First-principles data

1. Be2Ge2PAs3 in C2: HSE06 ΔE_f -0.28 eV per atom
2. NaBeP in P6̄m2, no. 187: PET-MAD-S 1.6 (machine-learned potential) K_0 52 GPa
3. Ge2Si2C in R3m, +2.4% biaxial strain in the (0001) plane, other dimensions held: r2SCAN minimum optical phonon frequency ω_min at the Γ point (imaginary modes negative) 57.61 1/cm
4. Cu₆TeSe₆ in R3̄m, no. 166: SevenNet-l3i5 (machine-learned potential) isotropic shear modulus μ (Hill approximation) 18.80 GPa, isotropic Young's modulus in the Voigt–Reuss–Hill (VRH) scheme 48.59 GPa, elastic modulus C11 64.69 GPa, elastic modulus C12 23.21 GPa, elastic modulus C13 28.99 GPa, elastic modulus C33 59.18 GPa
5. ordered Mg₀.₅Hg₀.₅Te in Pmn2₁, no. 31, at 2 GPa: r2SCAN minimum optical phonon frequency ω_min at the Γ point (imaginary modes negative) 16.37 1/cm
6. Au₂Se in P3̄m1, no. 164: HSE06 density of electronic states g(E) within roughly 0.2 eV on either side of the Fermi level 0.438 states/eV per atom, Fermi velocity averaged over the Fermi surface 9.211 10⁵ m/s
7. HfPtSi in P6̄2m, no. 189: MACE-MPA-0 (machine-learned potential) average volume per atom 16.2 Å3/atom [experiment: HfPtSi (Pnma): volume = 15.91 Å³/atom (diffraction)]
8. Hf3Zr in Cmmm: r²SCAN+rVV10 (remark: doubtful: it includes the strain energy of another functional's geometry) ΔE_f 0.08 eV per atom
9. Cs₂K₂ZnAs₂ in R3̄m, no. 166: SOGGA ΔE_f -0.35 eV per atom
10. Cs₂TiF₄Cl₂ in C2/m, no. 12, -0.8% biaxial strain in the (001) plane: DSH calculated minimum direct band gap 8.100 eV
11. BaTeSe₂ in P4mm, no. 99, +1% biaxial strain in the (001) plane: HSE03 (remark: doubtful: the k-mesh, or the interpolation on it, may be too coarse) density of electronic states g(E) within roughly 0.2 eV on either side of the Fermi level 0.193 states/eV per atom
12. Sc₂AgCu in Cmcm, no. 63: N12 average volume per atom 18.3 Å3/atom